Calculated properties

formula; symmetry; case; method; remark; result; experiment
BaNiSe2; R-3m; -1% isotropic strain within the (0001) plane; DFT-PBEsol; -; "largest on-site spin moment 1.107 μ_B; ΔE vs. the undeformed cell 1.431 meV atom⁻¹; direction-averaged in-plane stress σip (positive for tension) -0.940 GPa"; -
C5GeSi6; P31m; +2% isotropic strain within the (0001) plane; HSE06@PBE; -; calculated smallest valence-to-conduction band gap at the same k-point 2.604 eV; -
ordered AlAs0.5Sb0.5; P3m1; -3% isotropic strain within the (0001) plane; PBE+D2; -; calculated smallest valence-to-conduction band gap at the same k-point 0.457 eV; -
Ba3HfO9Ti2; Pmm2; -2.4% isotropic strain within the (100) plane; PET-OMat-S (machine-learned potential); -; "ΔE vs. the undeformed cell 13.86 meV atom⁻¹; direction-averaged in-plane stress σip (positive for tension) -7.012 GPa"; -
Ba2ZrTiO6; P4/mmm; +3% uniaxial strain along [110], other dimensions held; DFT-PBEsol; -; "ΔE vs. the undeformed cell 10.62 meV atom⁻¹; σ (uniaxial, tension positive) 8.249 GPa"; -
Cl5P; P21/c; -; DFT-HSE06; -; calculated Eg 3.8 eV; -
CaGeMg; F-43m; -; DFT-r2SCAN; -; calculated smallest valence-to-conduction band gap at the same k-point 1.486 eV; -
CaIrO3; Cmcm; +1% isotropic strain within the (001) plane; DFT-PBE; -; "unit-cell parameter a 3.242 angstrom; unit-cell parameter b 9.951 angstrom; unit-cell parameter c 7.315 angstrom; density ρ 7.891 g/cm^3; nearest-neighbor distance averaged over all atoms 2.092 angstrom; shortest Ca–neighbor distance in the first coordination shell 2.336 angstrom"; CaIrO3 (post-perovskite, Cmcm): a = 3.147, b = 9.863, c = 7.299 Å (Cmcm setting, quoted from earlier work, on the paper's own axes)
Cd5Zn3S7Se; R3m; -; PET-MAD-S 1.6 (machine-learned potential); without LO-TO splitting; top zone-centre optical mode 337 cm-1; -
RbCdScN2; P-4m2; -; DFT-PBE; -; static εr 16; -
MnSiO4; Cmmm; +0.5% biaxial strain in the (001) plane; DFT-PBE; -; "largest on-site spin moment 2.560 μ_B; ΔE vs. the undeformed cell 0.461 meV atom⁻¹; direction-averaged in-plane stress σip (positive for tension) 2.137 GPa"; -
BaO6PbZr2; Pmm2; -; DFT-PBE; -; V/N 15 Å3/atom; -
AgTaS3; R3c; -; DFT-PBE; without LO-TO splitting; top zone-centre optical mode 441 cm-1; -
SbSeTeY; R3m; -; DFT (LDA); -; E_form -0.7 eV atom⁻¹; -
InO4ScZn; R3m; [11-20] axis strained uniaxially by -1.6%; DFT-PBEsol; without LO-TO splitting; top zone-centre optical mode 637 cm-1; -
hexagonal NiSb; -; -1% isotropic strain within the (0001) plane; MACE-MPA-0 (machine-learned potential); -; "ΔE vs. the undeformed cell 2.601 meV atom⁻¹; direction-averaged in-plane stress σip (positive for tension) -2.367 GPa"; -
wurtzite FLi; -; -1% isotropic strain within the (11-20) plane; DFT-PBEsol; -; "unit-cell parameter a 3.083 angstrom; unit-cell parameter c 4.753 angstrom; density ρ 2.178 g/cm^3; nearest-neighbor distance averaged over all atoms 1.858 angstrom; shortest Li–neighbor distance in the first coordination shell 1.858 angstrom; longest Li bond length in the first coordination shell 1.871 angstrom"; unstrained FLi (Fm-3m): density = 2.64 g/cm³ (single crystal, 295.4 K)
AgF6FeK2; Fm-3m; [111] axis strained uniaxially by +2%; DFT-PBE; "not the ground state; doubtful"; harmonic average of the effective mass of holes over crystal directions 1.172 m0; -
BaSrFeBiO6; F-43m; -; optB86b-vdW; not the ground state; calculated Eg 0.0 eV; -
Al3AsGa2N6; Cm; -; DFT-PBEsol; doubtful: the cell's symmetry or starting geometry may have kept it from a lower structure; "density ρ 4.572 g/cm^3; nearest-neighbor distance averaged over all atoms 1.914 angstrom; unit-cell parameter a 5.611 angstrom; unit-cell parameter b 9.639 angstrom; unit-cell parameter c 5.095 angstrom; angle between the a and c axes of the conventional cell 90.35 degrees"; -
hexagonal-diamond Ge; P63/mmc; +1.2% isotropic strain within the (0001) plane; LAK; -; V/N 25 Å3/atom; unstrained Ge (Fd-3m): volume = 22.64 Å³/atom (298 K, diffraction)
Cd2InGa3O8; R-3m; +1.2% biaxial strain in the (0001) plane; HSE06@PBE; -; calculated smallest valence-to-conduction band gap at the same k-point 2.924 eV; -
GaP; -; -; DFT-r2SCAN; without LO-TO splitting; top zone-centre optical mode 360 cm-1; highest zone-centre phonon = 367.3 cm⁻¹ (zinc blende, 300 K, Raman scattering)
FePt; I41/amd; -; DFT-r2SCAN; -; net magnetic moment μ 1.8 Bohr magnetons per atom; FePt (L1_0, P4/mmm): saturation moment per atom = 1.7 μB (approximate value, magnetometry)